Simulation summary

With r2SCAN, we obtain for rutile NiF2 [P42/mnm] a unit-cell edge length a of 4.649 Å and a c of 3.061 Å. When it is measured, a = 4.65, c = 3.084 Å (diffraction).
With r2SCAN, we obtain for F$_{O}$ (site 7 of 7) in Zr$_2$La$_2$GeO$_9$ [C2/m] (1 in 18) a unit-cell edge length a of 17.73 Å, a lattice constant b of 6.117 Å, a c of 7.786 Å, a mean dopant–neighbour distance over the 2 closest atoms of 2.290 Å and a ΔV/V (per-atom volumes) of -0.130 %.
With r2SCAN, we obtain for Nb substituting for Zr in ZrPdAs [P31m] (1 in 9) a unit-cell edge length a of 6.702 Å, a c of 3.974 Å, a mean dopant–neighbour distance over the 11 closest atoms of 2.948 Å and a ΔV/V (per-atom volumes) of -0.801 %.
With r2SCAN, we obtain for PtCrMo$_2$N [P4/mmm] (remark: doubtful) a unit-cell edge length a of 4.071 Å and a c of 3.962 Å.
Calculations on Ag$_{Mg}$ in MgCs$_3$H$_5$ [I4/mcm] (1 in 4) with PBEsol yield a unit-cell edge length a of 8.112 Å, a c of 12.61 Å, a mean dopant–neighbour distance over the 4 closest atoms of 1.779 Å and a ΔV/V (per-atom volumes) of -0.810 %.
With r2SCAN, we obtain for Zn$_2$Pt$_9$Nb [P4/mmm] a unit-cell edge length a of 3.931 Å and a c of 11.68 Å.
With PBEsol, we obtain for 9R-BaRuO3 [R-3m] a unit-cell edge length a of 5.689 Å and a c of 21.52 Å. As measured, BaRuO3 (R-3m) has a = 5.755, c = 21.621 Å (diffraction).
Calculations on Zn$_{Sn}$ in Sn$_2$Sr [P$\bar{3}$m1] (1 in 18) with r2SCAN yield a unit-cell edge length a of 4.584 Å, a c of 5.381 Å, a mean dopant–neighbour distance over the 3 closest atoms of 2.669 Å and a ΔV/V (per-atom volumes) of -1.405 %.
With r2SCAN, we obtain for ZnAu$_3$Y$_3$Mg$_2$ [Cm] a unit-cell edge length a of 7.511 Å, a lattice constant b of 13.10 Å and a c of 4.005 Å.
With r²SCAN+D3(BJ), we obtain for As$_{Se}$ (site 3 of 3) in Ge$_2$SSe$_3$ [Cm] (16.7% As) a unit-cell edge length a of 10.85 Å, a lattice constant b of 6.073 Å, a c of 5.997 Å, a mean dopant–neighbour distance over the 2 closest atoms of 2.431 Å and a ΔV/V (per-atom volumes) of -1.345 %.
With HSE06, we obtain for a sheet of Bi2OS2 a unit-cell edge length a of 4.226 Å, a lattice constant b of 10.40 Å and a distance between the outermost atomic planes of 3.393 Å.
With r2SCAN, we obtain for Ir$_{Al}$ in AlB$_2$ [P6/mmm] (1 in 24) a unit-cell edge length a of 2.996 Å, a c of 3.265 Å, a mean dopant–neighbour distance over the 12 closest atoms of 2.411 Å and a ΔV/V (per-atom volumes) of 0.093 %.
Calculations on NiRb$_4$O$_4$ [C2/m] with r2SCAN yield a unit-cell edge length a of 9.433 Å, a lattice constant b of 6.422 Å, a c of 6.142 Å, a density of 4.307 g/cm³, a mean nearest-neighbor separation of 2.246 Å and a conventional unit-cell parameter β of 105.7 degrees.
Calculations on Sb$_{Se}$ (3-fold site) in Bi$_2$Se$_3$O$_{10}$ [C2/c] (1 in 6) with HSE06 yield a unit-cell edge length a of 16.48 Å, a lattice constant b of 7.391 Å, a c of 8.034 Å, a mean dopant–neighbour distance over the 3 closest atoms of 1.950 Å and a ΔV/V (per-atom volumes) of -2.159 %.
Calculations on Nb$_{Ta}$ in Ta$_2$Ba$_3$O$_7$ [I4/mmm] (1 in 4) with r2SCAN yield a unit-cell edge length a of 4.087 Å, a c of 21.67 Å, a mean dopant–neighbour distance over the 6 closest atoms of 2.080 Å and a ΔV/V (per-atom volumes) of 0.283 %.
Calculations on Mo$_2$WTaSe$_8$ [P$\bar{6}$m2] with r²SCAN+rVV10 yield a unit-cell edge length a of 3.346 Å and a c of 26.13 Å.
With r2SCAN, we obtain for Cd$_{Ga}$ in Ga$_2$ZnMgSr [I$\bar{4}$m2] (1 in 10) a unit-cell edge length a of 4.423 Å, a c of 11.37 Å, a mean dopant–neighbour distance over the 5 closest atoms of 2.778 Å and a ΔV/V (per-atom volumes) of 1.556 %.
Calculations on Ta5Nb2Co6 [R-3m] with r2SCAN yield a unit-cell edge length a of 4.935 Å, a c of 26.01 Å, a density of 13.12 g/cm³, a mean nearest-neighbor separation of 2.540 Å and a smallest interatomic separation of 2.414 Å.
Calculations on La$_3$Mg$_2$B [P2/m] with PBEsol yield a unit-cell edge length a of 5.480 Å, a lattice constant b of 3.471 Å, a c of 9.145 Å, a density of 4.761 g/cm³, a mean nearest-neighbor separation of 2.865 Å and a mean separation ⟨d⟩ between boron and its 6 closest neighbors of 2.694 Å.
With r2SCAN, we obtain for PdTiGe [P$\bar{6}$2m] a unit-cell edge length a of 6.595 Å, a c of 3.721 Å, a density of 8.065 g/cm³, a mean nearest-neighbor separation of 2.563 Å and a mean separation ⟨d⟩ between germanium and its 9 closest neighbors of 2.625 Å. In the lab, it shows a = 6.603, c = 3.7 Å (293 K, diffraction).
Calculations on Al$_2$O$_3$ [P2$_1$/c] with HSE06 yield a unit-cell edge length a of 3.159 Å, a lattice constant b of 12.02 Å, a c of 5.200 Å, a density of 3.559 g/cm³, a mean nearest-neighbor separation of 1.807 Å and a conventional unit-cell parameter β of 105.6 degrees. Experimentally, Al2O3 (phase not stated) has a density of 3.98 g/cm³.
With r2SCAN, we obtain for Al$_4$N$_3$P [Pm] a unit-cell edge length a of 5.286 Å, a lattice constant b of 3.276 Å, a c of 5.751 Å, a density of 3.017 g/cm³, a mean nearest-neighbor separation of 1.944 Å and a conventional unit-cell parameter β of 90.52 degrees.
Calculations on Pd$_{Ni}$ (site 9 of 9) in Ni$_9$Co$_3$Fe$_2$Mn$_2$ [Pmm2] (11.1% Pd) with PBEsol yield a unit-cell edge length a of 3.522 Å, a lattice constant b of 3.561 Å, a c of 13.99 Å, a mean dopant–neighbour distance over the 12 closest atoms of 2.547 Å and a ΔV/V (per-atom volumes) of 3.201 %.
With r2SCAN, we obtain for AlTa$_4$Si [I422] a unit-cell edge length a of 6.255 Å and a c of 5.064 Å.